{"formula": "CaY", "sg": "Pm-3m", "case": "-3% uniaxial strain along [110]", "xc": "PBE", "mass density [g/cc]": 3.020, "mean nearest-neighbour distance [Å]": 3.570, "shortest Ca–X distance (X in the first shell) [Å]": 3.570, "maximum distance from Ca to its first-shell neighbors [Å]": 3.606, "average transverse strain [%]": 1.234}
{"formula": "CoAgSi2", "sg": "Pmc2_1", "xc": "revPBE", "remark": "doubtful: it includes the strain energy of another functional's geometry", "formation energy from the elements [eV per atom]": -0.05}
{"formula": "ScB3N4", "sg": "P-6m2", "xc": "rev-vdW-DF2", "average DOS within approximately ±0.2 eV of the Fermi level [states/eV per atom]": 0.148}
{"formula": "NbVO5", "sg": "Pmn2_1", "case": "-2% [010] uniaxial strain", "xc": "r2SCAN", "atomic volume [Å³/atom]": 12.9}
{"formula": "MgCd3Zn4O8", "sg": "Pm", "case": "+2.25% [001] uniaxial strain", "xc": "PBEsol", "remark": "doubtful: the gap is so narrow that the bands may be inverted", "harmonic mean of the directional hole effective masses [m_e]": 0.254}
{"formula": "Hg4Zn4S5Se3", "sg": "Cm", "xc": "MACE-MPA-0 (machine-learned potential)", "lowest optical-branch frequency at the BZ center (negative for an imaginary mode) [1/cm]": 23.41}
{"formula": "TaN", "sg": "P6_3/mmc", "case": "biaxially strained by -1.5% in the (11-20) plane, cell otherwise fixed", "xc": "SCAN", "average DOS within approximately ±0.2 eV of the Fermi level [states/eV per atom]": 0.146}
{"formula": "CrSeO4", "sg": "C2/c", "xc": "TPSS", "magnetization M [μB per atom]": 0.67}
{"formula": "InNbO4", "sg": "Cmmm", "case": "+2% biaxial strain parallel to (001)", "xc": "HSE06@PBE", "calculated lowest direct bandgap [eV]": 3.894}
{"formula": "CdInAlO4", "sg": "R3m", "case": "+2.25% [11-20]/[0001] shear strain", "xc": "PET-OMat-S+D3(BJ) (machine-learned potential)", "energy relative to the unstrained structure [meV/atom]": 0.427, "shear component of the stress tensor [GPa]": 0.588}
{"formula": "CuBiF4", "sg": "R-3m", "case": "under 10 GPa pressure", "xc": "r2SCAN", "lattice parameter along the a axis [Å]": 3.995, "length of lattice vector c [Å]": 16.41, "mass density [g/cc]": 7.653, "mean nearest-neighbour distance [Å]": 2.187, "shortest Cu–X distance (X in the first shell) [Å]": 2.172, "maximum distance from Cu to its first-shell neighbors [Å]": 2.367}
{"formula": "CaCd2S3", "sg": "Cmmm", "xc": "SevenNet-l3i5 (machine-learned potential)", "atomic volume [Å³/atom]": 24.7}
{"formula": "Zn2SSe", "sg": "R3m", "case": "under 3 GPa pressure", "xc": "PBEsol", "calculated lowest direct bandgap [eV]": 1.383}
{"formula": "PbGe3SSe3", "sg": "Pm", "xc": "PBEsol", "calculated lowest direct bandgap [eV]": 0.773}
{"formula": "Y3C2Br", "sg": "P-3m1", "case": "-1.5% biaxial strain parallel to (0001)", "xc": "LDA", "out-of-plane strain normal to (0001) [%]": 0.894}
{"formula": "FeCo6Pt7", "sg": "P4/mmm", "case": "-0.5% biaxial strain in the (001) plane", "xc": "EAM (force field)", "atomic volume [Å³/atom]": 12.8}
{"formula": "Ti5HfCN5", "sg": "Cm", "xc": "PBE", "lattice parameter along the a axis [Å]": 13.37, "b [Å]": 3.052, "length of lattice vector c [Å]": 6.101, "mass density [g/cc]": 6.850, "mean nearest-neighbour distance [Å]": 2.111, "cell angle beta (conventional cell) [°]": 103.2}
{"formula": "Sr2RuSnO6", "sg": "C2/m", "xc": "SevenNet-l3i5 (machine-learned potential)", "formation energy from the elements [eV per atom]": -1.96}
{"formula": "Co4PtGe", "sg": "P-6m2", "xc": "LDA", "average DOS within approximately ±0.2 eV of the Fermi level [states/eV per atom]": 1.332, "spin polarization near EF [%]": -54.82, "maximum site-projected spin moment [Bohr magnetons]": 1.577}
{"formula": "SiGe", "sg": "P3m1", "case": "+1.5% uniaxial strain along [0001]", "xc": "PBEsol", "lattice parameter along the a axis [Å]": 3.906, "length of lattice vector c [Å]": 19.67, "mass density [g/cc]": 3.860, "mean nearest-neighbour distance [Å]": 2.403, "shortest Si–X distance (X in the first shell) [Å]": 2.388, "maximum distance from Si to its first-shell neighbors [Å]": 2.439}
{"formula": "MoSiC2", "sg": "P3m1", "case": "ordered, space group P3m1, 25% unlike pairs", "xc": "PBE", "average DOS within approximately ±0.4 eV of the Fermi level [states/eV per atom]": 0.411}
{"formula": "W3MoO12", "sg": "Cm", "case": "-2.4% [100] uniaxial strain", "xc": "r2SCAN", "remark": "doubtful", "electron effective mass [m_e]": 0.39}
{"formula": "TiSi3O8", "sg": "P2/m", "xc": "PBEsol", "average nearest-neighbor distance at the 6-coordinate Ti site [Å]": 1.928}
{"formula": "GaAl4P5", "sg": "Imm2", "case": "at 0.5 GPa", "xc": "revTPSS", "calculated lowest direct bandgap [eV]": 1.579}
{"formula": "SnSe2", "case": "sheet, uniaxially strained in-plane by -1.2%, normal to a shortest lattice vector", "xc": "PBE", "mean nearest-neighbour distance [Å]": 2.729, "vertical distance between the top and bottom atoms [Å]": 3.204, "shortest Se–X distance (X in the first shell) [Å]": 2.729, "maximum distance from Se to its first-shell neighbors [Å]": 2.746, "resulting in-plane strain in the transverse direction [%]": 0.309}
{"formula": "SnZrS2", "sg": "R-3m", "case": "at 1 GPa", "xc": "PBEsol", "dilatation ΔV/V [%]": -1.922}
{"formula": "ScSnGeSbSe5", "sg": "P3m1", "case": "-1% biaxial strain parallel to (0001)", "xc": "r2SCAN", "calculated electronic band gap [eV]": 0.49}
{"formula": "Co3Sn2S2", "sg": "R-3m", "xc": "LDA", "calculated electronic band gap [eV]": 0.00, "observed": "band gap 0 eV (a metal, no gap)"}
{"formula": "NaVO2", "sg": "C2/m", "case": "-0.5% biaxial strain parallel to (001)", "xc": "PBEsol", "atomic volume [Å³/atom]": 9.9}
{"formula": "KTlBr2", "sg": "P-3m1", "xc": "PBEsol", "formation energy from the elements [eV per atom]": -1.35}
{"formula": "ZrGe2N4", "sg": "R3m", "case": "+3% uniaxial strain along [0001]", "xc": "PBEsol", "average transverse strain [%]": -0.682}
{"formula": "BaSrZrHfO6", "sg": "F-43m", "xc": "PBEsol", "remark": "doubtful", "harmonic mean of the directional hole effective masses [m_e]": 1.217}